DFT results

Formula, Symmetry, System, Functional, Remark, Mean atomic volume [Å³/atom], experiment
orthorhombic K₃TaSeTe₃, "Cmc2₁, orthorhombic", Cm order with 39% unlike pairs, DFT-PBEsol, -, 36.0, -
Li3LaAs2, P-3m1, -, DFT-PBEsol, -, 18.7, -
Heusler TaCo₂Al, -, -2% biaxial strain in the (110) plane, OFR2, -, 12.4, -
SiSe2, P21/c, -, SevenNet-0+D3(BJ) (machine-learned potential), -, 26.3, SiSe2 (Ibam): volume 28.25 Å³/atom (diffraction)
rhombohedral BaNi₃, "R3̄m, rhombohedral", +1.5% biaxial strain in the (0001) plane, DFT-r2SCAN, -, 19.7, -
trigonal Mg₂SiO₄, "P3̄m1, trigonal", -2.4% biaxial strain in the (0001) plane, PET-MAD-S 1.6 (machine-learned potential), -, 10.0, unstrained Mg2SiO4 (Pnma): volume 10.34 Å³/atom (diffraction)
cubic Mg₆SnO₈, "Fm3̄m, cubic", -0.75% biaxial strain in the (001) plane, MACE-MPA-0 (machine-learned potential), -, 10.8, -
orthorhombic In₅Ga₃As₈, "Pmm2, orthorhombic", Pmm2 order with 38% unlike pairs, DFT-r2SCAN, -, 26.3, -
Hf2GaN, R-3m, -1.5% uniaxial strain along [11-20], DFT-PBEsol, -, 15.0, -
trigonal Ti₃Fe₈Al, "P3m1, trigonal", -, DFT-r2SCAN, doubtful, 13.1, -
tetragonal InGa₂, "I4/mmm, tetragonal", +1% biaxial strain in the (001) plane, PET-OMat-S (machine-learned potential), -, 22.3, -
ZnCrF6, R-3, -, r2SCAN+rVV10, -, 11.4, -